According to PET-OMAD-S (machine-learned potential), beta-silicon nitride ((112̄0) biaxial strain, ε = +1.6%) has a strain energy Es of 7.304 meV atom⁻¹ and an average in-plane stress (tensile positive) of 6.867 GPa. At the PBE level, L12 Ag₃In (under 10 GPa pressure) shows an average Fermi velocity of 12.44 10⁵ m/s. According to B3PW91, SnSSe (#11) (+1.6% equibiaxial strain in (100), other strain components zero) has a calculated direct gap Eg,dir of 2.076 eV. At the LDA level, 2H-zinc sulfide shows a calculated direct gap Eg,dir of 2.523 eV. As measured, it has a band gap of 3.91 eV (2H, 2 K, gap at Gamma). According to PBEsol, rock-salt lanthanum monoselenide (under 1.5 GPa pressure) (remark: without LO-TO splitting) has a top zone-centre optical mode of 194 1/cm. At the PBEsol level, InGaMgO₄ (#160) ((0001) biaxial strain, ε = -1.5%) shows a calculated direct gap Eg,dir of 2.298 eV. At the HSE06@PBE level, GaAlO₃ (#31) ((001) biaxial strain, ε = +0.5%) shows a calculated energy gap of 4.32 eV. In the lab, GaAlO3 (alloy, R-3c) shows a band gap of 6.45 eV (film, XPS energy-loss onset). At the LDA level, MgZn₂O₃ (#36) shows a harmonic mean of the directional hole effective masses of 0.766 m_0. According to MACE-MPA-0 (machine-learned potential), ordered PbSn₀.₇₅Ge₀.₂₅ (#215) has a cell volume per atom of 37.4 Å³/atom. According to HSE06, Sc₂Al₃B₃N₈ (#6) (under 4 GPa pressure) has a calculated direct gap Eg,dir of 3.527 eV. According to r2SCAN, AlVO₃ (#161) has a magnetic moment per atom of 0.40 μB per atom. At the PBE0@PBE level, InAlS₃ (#161) (+2% equibiaxial strain in (0001), other strain components zero) shows a calculated energy gap of 2.96 eV. According to PBEsol, ordered PdSi₀.₂₅Ge₀.₇₅ (#6) (under 5 GPa pressure) has a N(E) within ~0.2 eV of EF of 0.238 states/eV per atom. According to PBEsol, TiNb3Al2C2 (P-3m1) (-1% biaxial strain in the (0001) plane) has a N(E) within ~0.4 eV of EF of 0.361 states/eV per atom. According to HSE06@PBE, ordered MoS₀.₅Se₁.₅ (#164) ((0001) biaxial strain, ε = +1.6%) has a calculated direct gap Eg,dir of 1.714 eV. At the MACE-MPA-0 (machine-learned potential) level, MnFe₂Co₂ (#69) (remark: doubtful: it relaxed to a cell whose proportions differ from the given one's by over 8%) shows a heat of formation of 0.04 eV/atom.